Simulation summary

According to PBEsol, A-type yttrium oxide (P3̄m1) has an E_form of -3.7 eV atom⁻¹. When Y2O3 (cubic, Ia-3) is measured, the formation enthalpy is -455.4 kcal/mol (298 K). At the PBEsol level, WMoN (I-4m2) shows an E_form of -0.3 eV atom⁻¹. According to r2SCAN, Bi₂CdO₆ (P3̄1m) (remark: doubtful: it includes the strain energy of another functional's geometry) has an E_form of -1.0 eV atom⁻¹. At the rev-vdW-DF2 level, ordered Ti₀.₅Hf₀.₅Si₀.₅Ge₀.₅ (Cmm2) (remark: doubtful: it includes the strain energy of another functional's geometry) shows an E_form of -0.5 eV atom⁻¹. According to r2SCAN, Ir2P (Fm-3m) has an E_form of -0.5 eV atom⁻¹. At the PBEsol level, B₂GaP₃ (I4̄m2) shows an E_form of -0.2 eV atom⁻¹. At the AM05 level, ScIn2GaN4 (R-3m) (remark: doubtful: it includes the strain energy of another functional's geometry) shows an E_form of -0.5 eV atom⁻¹. At the revTPSS level, Al₂InNP₂ (P3m1) (remark: doubtful: it includes the strain energy of another functional's geometry) shows an E_form of -0.4 eV atom⁻¹. At the PBEsol level, Al₂GaPSb₂ (Cm) shows an E_form of -0.2 eV atom⁻¹. According to PBEsol, AlN₂Ti (P4/nmm) has an E_form of -1.6 eV atom⁻¹. According to r2SCAN, MgO₃Zn₂ (I4/mmm) has an E_form of -2.1 eV atom⁻¹. At the PBEsol level, B2 InRh shows an E_form of -0.4 eV atom⁻¹. At the r2SCAN level, Cu₃Pd₃Sn₂ (P6̄m2) shows an E_form of -0.2 eV atom⁻¹. According to optB88-vdW, N₃Ti₂Zr (I4/mmm) has an E_form of -1.9 eV atom⁻¹. At the PBEsol level, N₃NbTa₂ (P6̄2m) shows an E_form of -1.3 eV atom⁻¹. At the r2SCAN level, VNbC (P3m1) shows an E_form of -0.5 eV atom⁻¹. At the PBE level, La4O4SeS (C2/m) shows an E_form of -3.1 eV atom⁻¹. According to vdW-DF-C09, HgTe₃Zn₂ (I4̄m2) has an E_form of -0.2 eV atom⁻¹. According to PBEsol, AsCdK (P4/nmm) has an E_form of -0.4 eV atom⁻¹. According to r2SCAN, In₃Sn (I4/mmm) has an E_form of 0.1 eV atom⁻¹. According to PBEsol, Ga₂La (P6/mmm) has an E_form of -0.7 eV atom⁻¹. Experimentally, it has a formation enthalpy of -207.6 kJ/mol (298 K, direct synthesis calorimetry). According to PET-OMAD-S (machine-learned potential), B₆HfLu₂ (R3̄m) has an E_form of -0.8 eV atom⁻¹. At the AM05 level, Cd₂Sb₂Sr (P3̄m1) shows an E_form of -0.5 eV atom⁻¹. At the PBE+D3 level, As₂K₄Zn (R3̄m) shows an E_form of -0.5 eV atom⁻¹.